crystal; space group; functional; result; lab value
Cs2GeTe3; C2/m; HSE06; calculated band gap 1.0 eV; -
Rb3NbTeS3; P1; a fit to the RPA's screening (on r²SCAN's bands); inverse range of the screening 1.16 Å⁻¹; -
Cs2PtTe2; Immm; r²SCAN+rVV10; "density 6.33 g/cm³; energy above competing phases -48 meV/atom; cohesive energy 3.50 eV/atom"; -
YP3O9; C2221; r2SCAN; volume 13 Å³/atom; YP3O9 (P21/m): volume = 14.33 Å³/atom (diffraction)
LiMg6Ni; I4/mmm; r2SCAN; "density 2.32 g/cm³; energy above competing phases 22 meV/atom; cohesive energy 2.11 eV/atom; states at Fermi level 0.33 per eV per atom"; -
Ni3Pt7; C2/m; r2SCAN; energy of formation -0.1 eV/atom; Pt0.7Ni0.3 (alloy, Fm-3m): formation enthalpy = -7.238 kJ/mol (298 K, solid solution, from solid Pt and Ni)
LaRu2SnN; Cmcm; r2SCAN; "density 8.65 g/cm³; energy above competing phases 105 meV/atom; cohesive energy 5.47 eV/atom; states at Fermi level 0.48 per eV per atom"; -
TlAgMgHgS4; I-4; r2SCAN; energy of formation -0.6 eV/atom; -
Cs2NaLi4SbTe2; P4/nmm; HSE06+D3; energy of formation -1.0 eV/atom; -
Ti3Tc23Si3; R3m; r2SCAN; bulk modulus 277 GPa; -
Cu2CdSnSe3S; Cm; r²SCAN+rVV10; volume 23 Å³/atom; -
SrLaAlTiO6; Pmmm; r2SCAN; bulk modulus 197 GPa; -